First-principles data

formula  space group  case  theory  average volume per atom [Å³ per atom]  measured
AuBeAs  P63mc  -  r²SCAN+D4  17.0  -
Fe5Ir  C2/m  -  MACE-MPA-0 (machine-learned potential)  12.5  -
Sn2Ge5C  Cmm2  ε_biax = +1.6% in the (100) plane  SOGGA  22.3  -
BaIr2B2  Fddd  -  HSE12s  15.8  -
VCo2Zn  Fm-3m  -  r²SCAN  11.5  -
MgO  P42/mnm  -  PBEsol  12.4  MgO (Fm-3m): volume 9.34 Å³/atom (diffraction)
HfPd2In  Fm-3m  -  r²SCAN-L  17.7  -
BaTa2O6  P4/mmm  -  PBEsol  14.1  -
Cu3P  P6322  -  LDA  13.2  Cu3P (P63cm): volume 12.61 Å³/atom (diffraction)
LaLuSe3  Pnma  -  r²SCAN  27.5  -
ordered Si0.5Ge0.375Sn0.125  Cm  ε_biax = -3% in the (001) plane  r²SCAN  22.5  -
Hf2VAu  P4/mmm  -  r²SCAN  18.4  -
ordered CdS0.8Se0.2  R3m  -  B3LYP  27.3  -
pyrite-type GeN2  Pa-3  -  LDA  8.4  -
Sc2BiSe  R-3m  -  HSE06  23.3  -
TiZrSSe3  P1  -  rVV10  23.6  -
Cs2ZnSnTe4  I-42m  -  vdW-DF-C09  36.6  -
HfTi4Mn  P-1  -  PBEsol  16.1  -
Ag2Au2SnSb  P4mm  -  HISS  20.4  -
Au5Ni  P4/mmm  -  AM05  15.8  -
Sc2As  P-62m  -  rev-vdW-DF2  19.8  -
ScGa2AlN4  Cmmm  ε_biax = +3% in the (010) plane  r²SCAN  10.0  -
ScGaAl2N4  Pmm2  ε_biax = +1% in the (001) plane  PET-OMAD-S (machine-learned potential)  11.7  -
ScHfTi2O4  P2/m  -  SevenNet-l3i5 (machine-learned potential)  10.8  -